First-principles data

- In₂NAs (P4̄m2), (001) in-plane biaxial strain of -0.8%: v2-sregTM density of states within about 0.2 eV of the Fermi level 0.195 states/eV per atom, mean Fermi velocity 2.891 10⁵ m/s
- Zr₃Cd₃Cu₂ (P6̄2m): PET-OMAD-S (machine-learned potential) (remark: doubtful: it relaxed to a cell whose proportions differ from the given one's by over 8%) lowest optical phonon at the zone centre (negative if imaginary) 77.07 cm⁻¹
- LaRuBN (P4/nmm): r²SCAN (remark: doubtful) resistivity at 300 K 36.2 μΩ cm
- Y₂PdSn₃ (Cm): GGA-PBEsol volume 23.5 Å³/atom
- LaRhSiN (P4/nmm): r2SCAN+SOC density of states within about 0.2 eV of the Fermi level 0.327 states/eV per atom
- tetragonal barium tungstate, [110], [001] shear strain component = +3.6%: HSE lowest optical phonon at the zone centre (negative if imaginary) 63.92 cm⁻¹
- GaSCl (P2₁/m): DD-PBE0 calculated smallest direct gap 5.079 eV
- VCr₂ (I4/mmm): BLYP formation energy -0.07 eV/atom
- RhPtAl₂ (Pmmm): MACE-MPA-0 (machine-learned potential) lowest optical phonon at the zone centre (negative if imaginary) 76.45 cm⁻¹
- TiWVC₃ (P3m1): GGA-PBEsol bulk modulus 325 GPa
- Sr₂CN₂F₂ (P3̄m1), uniaxially strained by +1% along [11̄00]: HISS lowest optical phonon at the zone centre (negative if imaginary) 73.92 cm⁻¹
- TiPdAl (P63/mmc): HISS density of states within about 0.2 eV of the Fermi level 0.449 states/eV per atom
- Au₄Al₃ (Immm), lattice fixed to that of Pd₄Al₃: GGA-PBEsol density of states within about 0.2 eV of the Fermi level 0.178 states/eV per atom
- MgMoN₂ (P6₃/mmc), uniaxially strained by +1.6% along [112̄0]: r²SCAN mean transverse strain -0.305 %
- MgK₂ZnF₆ (Fm3̄m): B3LYP calculated band gap 8.26 eV
- Sr₂YAgS₄ (P2/m): r2SCAN+SOC electron effective mass 0.50 m_e
- ordered MgSe₀.₅Te₀.₅ (R3m), (0001) in-plane biaxial strain of -1.2%: PET-OMat-S (machine-learned potential) (remark: without LO-TO splitting) highest zone-center phonon 292 cm-1
- TaMoPtNi (Pmmm): GGA-PBEsol volume 14.4 Å³/atom
- Y₄AuZn (P4/mmm): GGA-PBEsol volume 25.5 Å³/atom
- Hf₂ZrS₆ (Cm), uniaxially strained by +2% along [100]: HSE volume 22.9 Å³/atom
- zinc metagermanate (C2/m): mBJ calculated smallest direct gap 3.425 eV
- Mg2SiO4 (Fd-3m), -3% uniaxial strain along [111]: DD-RSH-CAM calculated band gap 9.19 eV [observed: unstrained Mg2SiO4 (forsterite, olivine, Pnma): band gap 8.8 eV (approximate)]
- NaAg₂BiBr₃Cl₃ (P1): LDA (remark: doubtful) hole mass (harmonic mean over directions) 1.447 m_e
- TaRu₂Al (Fm3̄m), lattice fixed to that of TaCo₂Al: BLYP density of states within about 0.2 eV of the Fermi level 0.046 states/eV per atom
- MgPdZn₂ (I4/mmm): r2SCAN-L volume 15.0 Å³/atom
- CaIn₂S₃O (Cm): GGA-PBEsol volume 20.8 Å³/atom
- lanthanum chromium oxide (R3̄c): mBEEF (remark: not the ground state) largest spin moment on one atom 2.829 μB [observed: LaCrO3 (Pnma): ordered moment 2.49 μB (powder, for Cr, neutron diffraction)]
- Rb₂NaTcO₄ (I4̄): r2SCAN+D3(BJ) formation energy -1.73 eV/atom
- CrMnAl (I4mm): GGA-PBEsol volume 11.7 Å³/atom
- Nb₇Pt (I4/mmm): GGA-PBEsol lowest optical phonon at the zone centre (negative if imaginary) 112.0 cm⁻¹
- Ti₆Ru₂Zn₃Cd (I4mm): GGA-PBEsol volume 15.2 Å³/atom
- ZrTa₂W₃ (P2/m), lattice fixed to that of TiTa₂W₃: r²SCAN mean distance to the nearest neighbour 2.758 Å, mean distance from the Zr site to its 8 nearest neighbours 2.797 Å